First-principles data

Within PBE, the (001) surface plane of rutile (titanium dioxide) (7.4 Å slab) is found to have a computed electronic band gap of 1.54 eV. Measurements on bulk TiO2 (rutile, P42/mnm) find a band gap of 3.03 eV (bulk). Within LDA, SnGe<sub>2</sub>Si<sub>3</sub>N<sub>8</sub> (Pm, no. 6) is found to have a computed max. energy gap near E<sub>F</sub> of 2.748 eV and a computed E<sub>LUMO</sub> − E<sub>HOMO</sub> of 2.748 eV. Within revPBE+D3, a freestanding sheet of tetradymite-type Sb<sub>2</sub>SeTe<sub>2</sub> (R-3m, no. 166) (thickness of 3 layers) is found to have a computed direct band gap of 0.304 eV. Measurements on bulk Sb2SeTe2 (R-3m) find a band gap of 0.34 eV (296 K, optical transmission). The (10-10) surface of PdTe2 (P-3m1) (17.6 Å film) was studied in PBE, where its average nearest-neighbour interatomic distance equals 2.695 Å, its height difference between the highest and lowest nuclei in the film equals 16.42 Å and its minimum interatomic distance equals 2.683 Å. The (10-10) surface of hcp Cd (P63/mmc) (7.6 Å film) was studied in PBEsol, where its computed electronic band gap equals 0.00 eV. When bulk Cd (P63/mmc) is measured, the band gap is 0 eV (a metal, no gap). Within HSE06, the (11-20) surface plane of In<sub>2</sub>PAs (R3m, no. 160) (8.6 Å slab) is found to have a valence band maximum below the vacuum level of 5.46 eV. Within LDA, diamond cubic silicon (Fd-3m, no. 227) is found to have a computed max. energy gap near E<sub>F</sub> of 0.480 eV and a computed E<sub>LUMO</sub> − E<sub>HOMO</sub> of 0.480 eV. Experimentally, it has a band gap of 1.12 eV (diamond, 300 K). Within PET-OMat-S (machine-learned potential), Al4Sb3P (P-43m) is found to have a ΔE<sub>f</sub> of -0.22 eV atom⁻¹. Substitutional Se on the Cl site (Se<sub>Cl</sub>) (next to 6 K) in K<sub>2</sub>NaCl<sub>3</sub> (P-3m1, no. 164) (1 in every 12 substituted) was studied in SevenNet-l3i5 (machine-learned potential), where its ΔE<sub>sub</sub> equals 3.15 eV. The neutral In self-interstitial (In<sub>i</sub>) in InAlP<sub>2</sub> (P3m1, no. 156) (simulation box of 36 atoms) was studied in PBE, where its computed max. energy gap near E<sub>F</sub> equals 0.910 eV and its computed E<sub>LUMO</sub> − E<sub>HOMO</sub> equals 0.000 eV. As measured, In0.5Al0.5P (zincblende random alloy, F-43m) has a smallest direct gap of 2.6 eV (film, low-temperature optical absorption). Within PBE, the (11-20) surface plane of WSi<sub>3</sub>C<sub>4</sub> (P3m1, no. 156) (6.2 Å slab) is found to have an average nearest-neighbour interatomic distance of 1.839 Å, a height difference between the highest and lowest nuclei in the film of 4.973 Å and a minimum interatomic distance of 1.762 Å. The (110) surface plane of TiSnS<sub>4</sub> (Imma, no. 74) (10.2 Å slab) was studied in PBEsol (remark: doubtful: it includes the strain energy of another functional's geometry), where its specific surface energy equals 0.33 J/m². Within PBE, Sn4S5Te3 (R3m) is found to have a mass density of 4.950 g/cm^3, an average nearest-neighbour interatomic distance of 2.706 Å, a unit-cell edge length a of 7.755 Å, a lattice parameter c of 19.67 Å and a mean separation ⟨d⟩ between tellurium and its 3 closest neighbors of 2.978 Å. Within PET-OMat-S (machine-learned potential), In<sub>4</sub>GaB<sub>3</sub>Al<sub>2</sub>Sb<sub>10</sub> (C2, no. 5) is found to have a polycrystalline longitudinal elastic wave velocity v<sub>l</sub> of 4.030 km s⁻¹, a S-wave velocity of the polycrystalline material of 2.247 km s⁻¹ and a Debye temperature from elastic constants of 244.1 K. WMoSi<sub>4</sub> (Cmmm, no. 65) was studied in PET-MAD-S 1.6 (machine-learned potential), where its ΔE<sub>f</sub> equals -0.39 eV atom⁻¹. Si<sub>3</sub>GeO<sub>8</sub> (P1, no. 1) was studied in PBE, where its computed max. energy gap near E<sub>F</sub> equals 4.787 eV and its computed E<sub>LUMO</sub> − E<sub>HOMO</sub> equals 4.787 eV. A freestanding sheet of δ-gallium selenide (1L) was studied in PBE+D4, where its energy of cleavage equals 0.35 J/m². Within PBE, a neutral missing Zn atom (V<sub>Zn</sub>) (site 1 of 4) in Mg<sub>3</sub>Zn<sub>4</sub>S<sub>6</sub>Se (P1, no. 1) (28-atom simulation cell, with respect to the elemental phases) (remark: doubtful: it includes the strain energy of another functional's geometry) is found to have a formation energy E<sub>f</sub> of 4.28 eV. Within PBEsol, HfTi2Nb2N5 (C2/m) is found to have a unit-cell edge length a of 10.16 Å, a lattice constant b of 3.062 Å and a lattice parameter c of 7.547 Å. Within HSE06@PBE, the (10-10) surface plane of wurtzite cadmium selenide (P6<sub>3</sub>mc, no. 186) (14.9 Å slab) is found to have a conduction band minimum below the vacuum level of 4.37 eV. Experimentally, CdSe (hexagonal, P63mc) has an electron affinity of 4.95 eV. The (110) surface plane of B1 scandium monosulfide (7.3 Å slab) was studied in r2SCAN, where its E<sub>vac</sub> − E<sub>F</sub> equals 3.05 eV. Within r2SCAN+D3(BJ), W2V2S5Te3 (Cm) is found to have a cell volume per atom of 20.3 A^3/atom. Substitutional Cl on the O site (Cl<sub>O</sub>) (3-fold site) in Zr<sub>3</sub>TiO<sub>8</sub> (Fmm2, no. 42) (1 in every 16 substituted) was studied in PBE (remark: doubtful: it relaxed to a cell whose proportions differ from the given one's by over 8%), where its total spin moment m<sub>s</sub> of the cell equals 1 μ_B and its max. atomic spin moment m<sub>s</sub> equals 0.750 μ_B. Within PET-MAD-S 1.6 (machine-learned potential), the (11-20) surface plane of LiAgCl<sub>2</sub> (R-3m, no. 166) (3.7 Å slab) is found to have a specific surface energy of 0.22 J/m².